DFT results

| crystal | symmetry | system | method | remark | result | measured |
|---|---|---|---|---|---|---|
| BaCu6As2 | P4/mmm | relaxed using the r2SCAN functional | r2SCAN + Boltzmann transport with a constant mean free path | this method missed its lab check | ordinary low-field Hall coefficient RH for B ∥ a at 295 K (negative for electrons) 5.95 ×10⁻¹⁰ m³/C; low-field ordinary Hall coefficient RH at 295 K for B ∥ c -1.91 ×10⁻¹⁰ m³/C; ordinary RH at 295 K (low-field limit, directional average, negative if electron-like) 3.33 ×10⁻¹⁰ m³/C | - |
| In-doped wurtzite Al0.83Sc0.17N with In on 4.17% of cation sites | - | zero pressure, single Al38Sc8In2N48 SQS realization, uniform (no nucleation or domain walls) switching through the layered hexagonal structure | GGA-PBEsol | the same calculation in r2SCAN+rVV10 missed its lab check; real films switch at far lower fields | intrinsic coercive field from the maximum slope of the switching path, forward 19.5 MV/cm; theoretical intrinsic coercivity from the steepest slope of the polarization-reversal path, backward 19.5 MV/cm | - |
| an isolated pair of neutral H and Ag atoms | - | lowest electronic state found, head-on collision, by centre-of-mass energy | scalar-relativistic LDA | not checked against measurements | apsis of the collision at 1 eV 1.086 angstrom; apsis of the collision at 3 eV 1.017 angstrom; apsis of the collision at 10 eV 0.876 angstrom; apsis of the collision at 30 eV 0.703 angstrom; apsis of the collision at 100 eV 0.508 angstrom; apsis of the collision at 300 eV 0.3462 angstrom | - |
| InGaZnO4 | P2/m | defect pair of substitutional N on the O site and a Zn antisite on the Ga site, Ga and Zn ordered in rows, charge +3, spin 1/2, on the O site with 1 Ga and 3 In at a mean 2.15 Å, about C1 symmetry, nucleus: N with 2 O at 1.34 to 1.35 Å and 1 In at 2.28 Å, part of the defect and with the most spin | r2SCAN on HSE06 geometries | - | ¹⁴N quadrupole coupling constant e²qQ/h 4.83 MHz; Voronoi spin population of the atom 0.608 electrons | - |
| isolated system of one neutral zinc atom and one neutral lanthanum atom | - | lowest of the calculated electronic states | scalar-relativistic r2SCAN | - | E_HOMO at R = 0.7 Å -3.40 eV; E_HOMO at R = 0.8 Å -3.37 eV; E_HOMO at R = 0.9 Å -2.87 eV; E_HOMO at R = 1 Å -3.01 eV; E_HOMO at R = 1.1 Å -3.13 eV; E_HOMO at R = 1.2 Å -3.20 eV | - |
| initially bare monoclinic HfO2(-111), after adsorbing 10.7 HF per nm² | - | removal of one surface atom as H2O(g), 1.31 nm² cell | HSE06//r2SCAN+rVV10 | not checked against measurements; a rebuilt layer, which a real surface needn't reach; an upper bound | removal energy at the easiest site found, with any ligands taken from the surface 0.76 eV | - |
| MgAu2Ga | P63/mmc | - | RPBE | - | cell length a 4.4839 angstrom; cell parameter along the c axis 8.8609 angstrom | a = 4.402, c = 8.54 Å (297 K, diffraction) |
| α-cristobalite SiO2(101) with 4.9 single silanols per nm² | - | etch step (*CH2)(*O)2SiF + HF(g) → (*O)2SiF2 + *CH3 (HF breaking the Si-C back bond; CH2 in place of one of the site's O neighbours), 1.63 nm² cell | RPBE//r2SCAN+rVV10 | r2SCAN+rVV10 missed its lab check on barriers | activation energy from the adsorbed state 2.38 eV; saddle-point energy relative to the separated reactants 1.97 eV; reverse barrier 1.75 eV | - |